Simulation summary

Compound, Space group, System, experiment, Method, Remark, Volume [A^3/atom]
RuCo3Si8, Cmmm, at 4 GPa, -, GFN1-xTB (tight binding), -, 14.0
C4H8N2O4, C2/m, at 8 GPa, C4H8N2O4 (C2/m) at ambient pressure: volume = 9.35 Å³/atom (diffraction), HSE06+D3, -, 7.5
Sn2TiMnPr, "I-4m2, #119", -, -, r²SCAN, doubtful, 24.0
AuZnPd2Pt4Mg8, "P2/m, #10", -, -, BEEF-vdW, -, 16.8